full-Heusler Co2FeAl by r²SCAN+rVV10 -> electronic DOS in a window of about ±0.4 eV centered on the Fermi energy 0.363 states/eV per atom, spin polarisation near the Fermi level 0.83 %, largest local spin magnetic moment μ_spin 2.941 Bohr magnetons [experimental value: CoFe0.5Al0.5 (Pm-3m): ordered moment = 2.68 μB (film, 10 nm, for Fe, 300 K, XMCD sum rules)]
monoclinic In10AlGaP12 in Cm by PET-OMat-S (machine-learned potential) -> heat of formation -0.27 eV atom⁻¹
tetragonal Hf4TaNb3N4 in I4mm by r2SCAN -> crystal density 12.09 g cm⁻³, avg. NN distance r_NN 2.187 Å, unit cell dimension a 4.657 Å, length of lattice vector c 15.57 Å, mean nearest-neighbour distance of Nb 2.200 Å, mean nearest-neighbour distance of Ta 2.175 Å
CoNi3 in R-3m, (10-10) surface, 5.6 Å film by PBEsol -> magnetic moment per atom 0.96 μ_B/atom
orthorhombic copper(II) chromate in Cmcm by r2SCAN -> electronic DOS in a window of about ±0.4 eV centered on the Fermi energy 0.303 states/eV per atom, spin polarisation near the Fermi level -96.05 %, largest local spin magnetic moment μ_spin 0.653 Bohr magnetons
triclinic zinc metatitanate in P-1, (001) surface plane, 10.0 Å film by r²SCAN+D3(BJ) -> surface energy σ 0.78 J m⁻²
rhombohedral Ba2RhNi in R3m, (11-20) surface plane, 8.5 Å film by HISS -> theoretical E_g 0.00 eV
orthorhombic lithium orthoniobate in Pmn2_1, (110) surface plane, 8.5 Å film by HSE06 -> avg. NN distance r_NN 1.863 Å, slab thickness between the outermost nuclei 7.538 Å, smallest interatomic separation 1.820 Å
tetragonal NiGe4 in P4/nbm, (001) surface plane, 10.4 Å film by HSE06 (remark: doubtful: it includes the strain energy of another functional's geometry) -> surface energy σ 0.50 J m⁻²
Cs2AgInCl6 in I4/mmm, S substituting for Cl, 1 in 18 by HSE06 -> substitution energy 3.11 eV
monoclinic Au4Ag2Cd3 in C2/m by HSE06 -> electronic DOS in a window of about ±0.4 eV centered on the Fermi energy 0.246 states/eV per atom
MgHgI2 in R-3m, (11-20) surface, 8.2 Å film by AM05 (remark: doubtful: the cells may differ in a second way, such as a distortion that only some of them made, so their differences needn't come from the stated change) -> electron affinity χ 1.97 eV
cubic Ti2Rh6B in Fm-3m, Zr_Ti center, 1 in 8 by LDA (remark: doubtful: it includes the strain energy of another functional's geometry) -> substitution energy -0.59 eV
tetragonal NbGa in I4_1/amd by PBEsol (remark: without LO-TO splitting) -> maximum zone-center phonon frequency (no LO-TO splitting) 303 1/cm
B-type scandia, La_Sc center (site 3 of 3), 1 in 12 by PET-OMat-S (machine-learned potential) -> substitution energy 1.34 eV
orthorhombic Pt3Ni2Al in Cmmm by PBEsol (remark: without LO-TO splitting) -> maximum zone-center phonon frequency (no LO-TO splitting) 337 1/cm